r2SCAN predicts that CuGaHg2SSe2Te (space group #1) has a formation enthalpy of -0.36 eV per atom.
r2SCAN+D4 gives orthorhombic BF4Na (at 3 GPa) an average volume per atom of 10.6 Å3/atom. As measured, BF4Na (Cmcm) at ambient pressure has a volume of 12.11 Å³/atom (diffraction).
PBEsol gives Br6Li2NaSb (space group #148) (on the lattice of NaLi2AsBr6) a minimum optical phonon frequency ω_min at the Γ point (imaginary modes negative) of 56.63 1/cm, an average electronic part of the relative permittivity of 4.138, a mean long-wavelength refractive index of 2.034 and an extraordinary minus ordinary refractive index of -0.235.
PET-OMat-S (machine-learned potential) predicts that Hg2Mg2S5Zn (space group #160) has a minimum optical phonon frequency ω_min at the Γ point (imaginary modes negative) of 22.46 1/cm, a mean κ_lat (T = 300 K) of 2.800 W/(m·K), a κL perpendicular to c at 300 K of 3.542 W/(m·K), a c-axis component of the lattice thermal conductivity tensor at 300 K of 1.315 W/(m·K) and a direction-averaged lattice contribution to the thermal conductivity at 300 K with every element isotopically pure of 2.850 W/(m·K).